Computed values

With HSE06, we obtain for ErOF (P4/nmm) a magnetization M of 1.00 μB/atom.
With rVV10, we obtain for ordered PtTe0.5S0.5Se (C2/m, No. 12) a volume of 23.0 Å³/atom.
Calculations on zinc-blende cadmium sulfide (F-43m, No. 216) with r²SCAN+D4 yield a volume of 25.1 Å³/atom. In the lab, CdS (F-43m) shows a volume of 24.81 Å³/atom (diffraction).
With GFN1-xTB (tight binding), we obtain for Co3PtSi4 (R3, No. 146) a volume of 12.6 Å³/atom.
With LDA, we obtain for indium antimonide (ε_[110] = +2.4%, uniaxial) a lowest optical-branch frequency at the BZ center (negative for an imaginary mode) of 174.4 cm-1.
Calculations on ordered PbSe0.25Te0.75 (Cmmm, No. 65) with mBEEF yield a formation energy of -0.44 eV per atom.
Calculations on MgO2 (Pnnm) with PBEsol yield a highest zone-center phonon frequency of the computed cell of 922.5 cm-1.
With LDA, we obtain for Au3Si (Cmmm, No. 65) a formation energy of 0.13 eV per atom.
Calculations on Na3H2At (I4/mmm, No. 139) with rev-vdW-DF2 yield an orientationally averaged effective hole mass (harmonic average) of 1.210 mₑ.
With r²SCAN+SOC, we obtain for Ba2Ag (I4/mcm) (on the lattice of Ca2Ag) a density of states within about 0.2 eV of the Fermi energy of 0.891 states/eV per atom.
With PET-OMAD-S (machine-learned potential), we obtain for L12 SnPd3 (Pm-3m, No. 221) ((111)-plane biaxial strain: +1.5%) a volume of 15.9 Å³/atom. Experiment gives unstrained SnPd3 (Pm-3m) a volume of 15.61 Å³/atom (diffraction).
With r²SCAN, we obtain for GaSc2N3 (Immm, No. 71) a largest Ga–ligand distance in the first coordination shell of 2.246 Å.
With PBEsol, we obtain for AlCaSr2 (P4mm, No. 99) a volume of 37.7 Å³/atom.
Calculations on CuWSe2 (P6_3mc, No. 186) with HISS yield a density of states within about 0.2 eV of the Fermi energy of 0.278 states/eV per atom.
Calculations on Ga2CoNb (P4/mmm, No. 123) with PET-OMat-S (machine-learned potential) (remark: without LO-TO splitting) yield a highest Γ-point phonon frequency of 240 cm-1.
With PBEsol, we obtain for LaBiTiAlO6 (R3) a density of states within about 0.2 eV of the Fermi energy of 0.433 states/eV per atom, a spin polarization near E_F of 50.01 % and a maximum local spin moment of 0.301 μ_B.
Calculations on Ba3OSe2 (P-3m1, No. 164) with PBEsol yield a θ_D^el of 200.9 K.
With SevenNet-l3i5 (machine-learned potential), we obtain for Li6OTe2 (P-3m1, No. 164) a Hill-averaged shear modulus G_H of 14.79 GPa, a Young's modulus E in the Hill approximation of 38.70 GPa, an elastic modulus C11 of 62.86 GPa, an elastic modulus C12 of 25.18 GPa, an elastic modulus C13 of 22.36 GPa and an elastic modulus C33 of 42.83 GPa.
Calculations on NbHf2Se2Te4 (P3m1, No. 156) with rVV10 yield a volume of 28.2 Å³/atom.
Calculations on SnBr3 (C2/m, No. 12) with r²SCAN+D3(BJ) yield a volume of 39.8 Å³/atom.
With MACE-MPA-0 (machine-learned potential), we obtain for Cu2CaGeSi (I4mm, No. 107) a K_0 of 86 GPa.
Calculations on Al2S2Te (I4_1md, No. 109) with r²SCAN yield a lowest optical-branch frequency at the BZ center (negative for an imaginary mode) of 59.24 cm-1, an average lattice thermal conductivity at 300 K of 5.424 W/(m K), an in-plane (⊥ c) lattice thermal conductivity at 300 K of 5.375 W/(m K), a lattice thermal conductivity κ_L along c at 300 K of 5.521 W/(m K) and an average lattice thermal conductivity of the isotopically pure crystal at 300 K of 5.519 W/(m K).
With LDA, we obtain for ordered Cd0.75Zn0.25Te (Pm, No. 6) a volume of 31.8 Å³/atom.
Calculations on GaIn2BSb2P2 (Pmm2, No. 25) with r²SCAN yield a formation energy of 0.00 eV per atom.
With HSE06, we obtain for GaNaAs (C2/m, No. 12) (-3% (001) biaxial strain, out-of-plane dimension fixed) (remark: without LO-TO splitting) a highest Γ-point phonon frequency of 286 cm-1.
Calculations on TaV2TiSi4 (Pmm2, No. 25) with MS2 (remark: doubtful: it includes the strain energy of another functional's geometry) yield a formation energy of -0.27 eV per atom.
Calculations on SnIrRuMg (F-43m, No. 216) with HSE06 yield a density of states within about 0.2 eV of the Fermi energy of 0.223 states/eV per atom, a mean magnitude of the group velocity on the Fermi surface of 10.87 10⁵ m/s, a Hill-averaged shear modulus G_H of 112.0 GPa, a Young's modulus E in the Hill approximation of 281.7 GPa, an elastic modulus C11 of 325.6 GPa and an elastic modulus C12 of 127.4 GPa.
Calculations on Co4NbSc (F-43m, No. 216) ((110)-plane biaxial strain: -1%) with r²SCAN (remark: without LO-TO splitting) yield a highest Γ-point phonon frequency of 351 cm-1.
With PBEsol, we obtain for Ir4NiSi2 (R-3m) (+4.5% biaxial strain in the (0001) plane) a density of states within about 0.2 eV of the Fermi energy of 0.666 states/eV per atom, a strain energy of 78.25 meV per atom and an avg. in-plane stress (+ = tension) of 19.27 GPa.
Calculations on BiCaNa (F-43m, No. 216) with PET-OMat-S (machine-learned potential) yield a Hill-averaged shear modulus G_H of 14.02 GPa, a Young's modulus E in the Hill approximation of 35.13 GPa, an elastic modulus C11 of 42.46 GPa, an elastic modulus C12 of 14.26 GPa, an elastic modulus C44 of 13.97 GPa and an isotropic Poisson ratio (VRH) of 0.253.
With PBEsol, we obtain for Bi2BaO6 (P-31m, No. 162) an elastic modulus C44 of 29.36 GPa, an isotropic Poisson ratio (VRH) of 0.319, a polycrystalline longitudinal elastic wave velocity v_l of 4.084 km/s, an aggregate shear-wave velocity V_S of 2.105 km/s and a θ_D^el of 271.3 K.
With vdW-DF3-opt1, we obtain for Al3PdZr3Si2 (P-62m, No. 189) a volume of 16.9 Å³/atom.